{"formula": "cubic TiSnBa2O6", "sg": "Fm-3m", "case": "Nb incorporated on the Ti sublattice (Nb_Ti), on 1 of 4 sublattice sites", "xc": "PBE", "lattice constant a [Å]": 8.259, "mean distance from the doped site to its 6 nearest neighbours [Å]": 1.996, "change in volume per atom [%]": 2.477}
{"formula": "SrPbLa4O8", "sg": "Amm2", "xc": "PBEsol", "hole mass (harmonic mean over directions) [m_e]": 2.759}
{"formula": "monoclinic dialuminum triselenide", "sg": "Cc", "case": "Te incorporated on the Se sublattice (Te_Se) (site 1 of 3), on 1 of 18 sublattice sites", "xc": "PET-OMat-S+D3(BJ) (machine-learned potential)", "substitution energy [eV]": 0.88}
{"formula": "orthorhombic NbTaO5", "sg": "Pmc21", "xc": "PBEsol", "energy of mixing from Ta2O5 and Nb2O5 in the Pbam structure [meV/atom]": 1.175}
{"formula": "tetragonal calcium molybdenum oxide", "sg": "I41/a", "xc": "PET-OMat-S+D3(BJ) (machine-learned potential)", "volume [Å³ per atom]": 13.0, "expt.": "volume = 12.98 Å³/atom (diffraction)"}
{"formula": "Gd2Bi4O8ICl", "sg": "I4/mmm", "xc": "PBEsol", "magnetic moment [μB per atom]": 0.88}
{"formula": "h-BN-type magnesium monoxide", "xc": "PBEsol", "remark": "doubtful: it includes the strain energy of another functional's geometry", "formation energy [eV per atom]": -2.72, "expt.": "MgO (Fm-3m): formation enthalpy = -602 kJ/mol (298 K)"}
{"formula": "moganite (silicon(IV) oxide)", "case": "(001) face, film thickness 3.4 Å", "xc": "HSE06@PBE", "electron affinity [eV]": 2.99, "expt.": "SiO2 (amorphous): electron affinity = 0.9 eV (298 K)"}
{"formula": "trigonal Mo3WSSe7", "sg": "P3m1", "case": "Cr incorporated on the Mo sublattice (Cr_Mo) (site 1 of 3), on 1 of 9 sublattice sites", "xc": "rev-vdW-DF2", "remark": "doubtful", "lattice constant a [Å]": 3.278, "lattice constant c [Å]": 25.86, "mean distance from the doped site to its 6 nearest neighbours [Å]": 2.405, "change in volume per atom [%]": -0.705}
{"formula": "tetragonal disilver sulfide", "sg": "P43212", "xc": "r2SCAN+SOC", "remark": "doubtful: it includes the strain energy of another functional's geometry", "formation energy [eV per atom]": -0.12, "expt.": "Ag2S (acanthite, P21/c): formation enthalpy = -32.6 kJ/mol (298.15 K)"}
{"formula": "rhombohedral Li4NI", "sg": "R-3m", "case": "neutral I vacancy (V_I), 24 atoms per supercell, pure elements as reference", "xc": "SevenNet-0 (machine-learned potential)", "formation energy [eV]": 2.95}
{"formula": "rhombohedral WTiC2", "sg": "R-3m", "case": "(11-20) face, film thickness 6.0 Å", "xc": "PET-OMat-S (machine-learned potential)", "surface energy [J/m²]": 2.65}